With DFT (LDA), we obtain for K2LiNbO4 (I-4) a theoretical band-gap energy of 4.32 eV.

Calculations on NbVNi₂ (Imma) with MS-PBEl yield an average volume per atom of 13.1 A^3/atom.

With MACE-MPA-0 (machine-learned potential), we obtain for Ba₂RuAlO₆ (Fm-3m) (remark: not the ground state) a formation energy of -2.36 eV atom⁻¹.

Calculations on Ba₂AgAs (R-3m) with DD-RSH-CAM yield a theoretical smallest valence-to-conduction band gap at the same k-point of 1.268 eV.

With PBEsol+DMFT, we obtain for TiPtCu₂ (Cmcm) a largest local d moment surviving at long times in the paramagnet of 0.294 Bohr magnetons, a largest unscreened (instantaneous) d-shell local moment of 1.623 Bohr magnetons and a mass enhancement m*/m of 1.188.

With vdW-DF3-opt2, we obtain for Co₃PtSi₄ (R3) (fixed Co₃NiSi₄ cell) a mean density of states in a window of roughly ±0.2 eV centred on E_F of 0.396 states/eV per atom.

With DFT (r2SCAN), we obtain for AgNa₂LaI₆ (R3) (fixed KNa₂LaI₆ cell) a wavenumber of the lowest-lying optical phonon at the Brillouin zone centre (negative if imaginary) of 22.98 cm-1, an average ε_∞ of 3.449, a static refractive index n(0) averaged over directions of 1.857 and a birefringence Δn (n_e − n_o) of -0.127.

With hybrid DFT (HSE06), we obtain for ordered Mg₀.₂Zn₀.₈O (I4/mmm) ((100) plane strained biaxially by -0.75%) a theoretical band-gap energy of 3.07 eV. In the lab, Mg0.2Zn0.8O (wurtzite, P63mc) shows a band gap of 3.58 eV (film, 300 K, UV-Vis transmittance and reflectance).

With G0W0+BSE, we obtain for CsIF₆ (R-3) ((10-10) plane strained biaxially by -1%) an electron–hole binding energy of the lowest direct excitonic state of 2.248 eV, an energy of the lowest optically active exciton of 5.124 eV and a RI at 589 nm (incl. excitons) of 1.597.

With DFT (PBEsol), we obtain for KLiBe2As2 (P-3m1) (remark: doubtful: two programs disagree under PBEsol) a direction-averaged lattice contribution to the thermal conductivity at 300 K of 3.802 W m-1 K-1, a phonon thermal conductivity κ_ph in the plane normal to c at 300 K of 5.335 W m-1 K-1, a κ_ph ∥ c at 300 K of 0.735 W m-1 K-1 and an average lattice thermal conductivity of the isotopically pure crystal at 300 K of 3.816 W m-1 K-1.

With PET-OMat-S (machine-learned potential), we obtain for NaGaS2 (I4/mcm) a formation energy of -0.89 eV atom⁻¹.

With DFT (r2SCAN), we obtain for CaZn3SeTe3 (R3m) (at 6 GPa) an average volume per atom of 27.2 A^3/atom.